Simulation summary

GGA-PBE predicts that TaNiAl₂ in #139 has a DOS within ~0.2 eV of E_F of 0.884 states/eV per atom and an average v_F of 2.546 10⁵ m/s.
r²SCAN predicts that Ag2Cu3Al3 in C2/m (at 4 GPa) has a DOS within ~0.2 eV of E_F of 0.213 states/eV per atom.
Measurements on BaCr2As2 (I4/mmm) find an ordered moment of 1.88 μB (for Cr, at 2 K, by neutron diffraction, on a powder). r²SCAN gives BaCr₂As₂ in #139 a DOS within ~0.2 eV of E_F of 0.628 states/eV per atom and a largest on-site spin moment of 2.950 μB.
rSCAN predicts that Cu₂GePAs in #99 has a DOS within ~0.2 eV of E_F of 0.319 states/eV per atom.
r2SCAN+rVV10 predicts that TiReSe3Te in P3m1 (at 6 GPa) has a DOS within ~0.2 eV of E_F of 0.639 states/eV per atom.
GGA-PBE gives LiCd2Al2 in P4/nmm (on the lattice of LiZn2Al2) (remark: doubtful) a DOS within ~0.2 eV of E_F of 0.292 states/eV per atom.
Experimentally, unstrained Fe0.5Co0.5 (alloy) has an ordered moment of 2.9 μB (for Fe, neutron diffraction). GGA-PBEsol predicts that CoFe in #8 (+1.6% uniaxial strain along [100]) has a DOS within ~0.2 eV of E_F of 0.803 states/eV per atom, a spin polarization near E_F of -61.21 %, a largest on-site spin moment of 2.597 μB, a strain-induced change in total energy of 1.544 meV/atom and a uniaxial normal stress (compression negative) of 3.028 GPa.
GGA-PBE predicts that RuCo₃Ge₂Si₂ in #8 (-2% biaxial strain in the (001) plane) has a DOS within ~0.2 eV of E_F of 0.598 states/eV per atom, a strain-induced change in total energy of 9.085 meV/atom and an average in-plane stress (tensile positive) of -5.722 GPa.